DFT results

## Li3TaTe4 in P-43m
r2SCAN results
net magnetic moment μ: 0.00 μ_B/atom

## orthorhombic Al2CO (aluminium monoxycarbide) in #26
r2SCAN results
net magnetic moment μ: 0.00 μ_B/atom

## orthorhombic CuBr (cuprous bromide) in #67
HSE06+D3 results
theoretical E_g: 3.27 eV
experimental value: CuBr (F-43m): band gap = 2.94 eV (298 K)

## tetragonal Rb2O (dirubidium oxide) in #136
r²SCAN+rVV10 results
theoretical min. direct gap: 0.57 eV

## VO(PO4) in C2/m
r²SCAN+rVV10 results
mean atomic volume: 11.5 Å³/atom
experimental value: VO(PO4) (Pnma): volume = 11.87 Å³/atom (diffraction)

## orthorhombic LiLaGdSbTe2 in #63
r2SCAN results
E_f: -1.46 eV atom⁻¹

## LiVO2F2 in P21
r²SCAN+U results
ρ_calc: 3.14 g cm⁻³
formation energy with respect to competing phases: 24 meV atom⁻¹

## calcite-type ScBO3 in R-3c
TASK results
theoretical TASK lowest direct band gap minus fundamental band gap: 0.00 eV

## B2 HfRu in Pm-3m
PBE results
mean atomic volume: 17.1 Å³/atom
experimental value: volume = 16.77 Å³/atom (diffraction)

## trigonal Li3Hf4As5 in #164
r2SCAN results
incompressibility: 101 GPa

## trigonal Pb2BrF3 in #164
PBE results
mean atomic volume: 20.0 Å³/atom

## cubic Cs2NaIrH6 in #225
PBE results
E_f: -0.29 eV atom⁻¹

## orthorhombic AgNiF3 in #63
r²SCAN+U results
E_f: -1.86 eV atom⁻¹

## rhombohedral SnSbAsTe in #160
rev-vdW-DF2 results
net magnetic moment μ: 0.00 μ_B/atom

## orthorhombic Pa2TiN3 in #71
r2SCAN results
mean atomic volume: 13.7 Å³/atom

## simple cubic elemental tin
r2SCAN results
mean atomic volume: 28.5 Å³/atom
experimental value: Sn (I41/amd): volume = 27.06 Å³/atom (298 K, diffraction)

## trigonal MnPO3 in #162
r²SCAN+U results
mean atomic volume: 12.3 Å³/atom

## CuVF8 in P-1
r²SCAN+U results
maximum local magnetic moment: 1.17 Bohr magnetons
μ_0M_s: 0.00 T
energy of the lowest non-ferromagnetic order relative to the ferromagnetic state: -119 meV per magnetic atom

## Th2Pd2Sn in P4/mbm
PBEsol results
net magnetic moment μ: 0.00 μ_B/atom

## AgAcSe2 in R-3m
r²SCAN+rVV10 results
mean atomic volume: 27.1 Å³/atom

## monoclinic TlFe2VS4 in #8
r²SCAN+rVV10 results
E_f: -0.70 eV atom⁻¹

## rhombohedral Zn2SiO4 (zinc orthosilicate) in #148
r2SCAN results
E_f: -2.26 eV atom⁻¹
experimental value: formation enthalpy = -1644 kJ/mol, or -2.434 eV/atom (willemite, 298 K)

## K2PtSb2 in Cmmm
r2SCAN results
E_f: -0.55 eV atom⁻¹

## hexagonal TmPd3H in #194
r2SCAN results
E_f: -0.80 eV atom⁻¹

## orthorhombic Pd3Pb2S2 in #74
r2SCAN results
net magnetic moment μ: 0.00 μ_B/atom

## tetragonal CoAuGa3 in #129
r2SCAN results
ρ_calc: 9.74 g cm⁻³
cohesive energy: 3.49 eV atom⁻¹
DOS(E_F): 0.32 per eV per atom

## GdFe6Ga6 in Immm
r2SCAN results
net magnetic moment μ: 0.47 μ_B/atom
experimental value: Gd0.076923Fe0.461538Ga0.461538 (alloy, Immm): saturation moment per atom = 0.34 μB (5 K, SQUID)

## Na4SiSe4 in P-421c
HSE06 results
theoretical min. direct gap: 3.00 eV

## half-Heusler ZrPtPb
HSE06 results
theoretical E_g: 1.10 eV

## orthorhombic CsKMnAl4O9 in #63
r²SCAN+U results
ρ_calc: 4.13 g cm⁻³
formation energy with respect to competing phases: 32 meV atom⁻¹

## trigonal RbCu3PdO6 in #164
r2SCAN results
theoretical E_g: 0.00 eV

## rhombohedral ZnCrF6 in #148, start: HSE06
spin-polarised G0W0 from HSE06 results
HSE06+G0W0 offset of the lowest empty d level above the conduction band minimum: 0.00 eV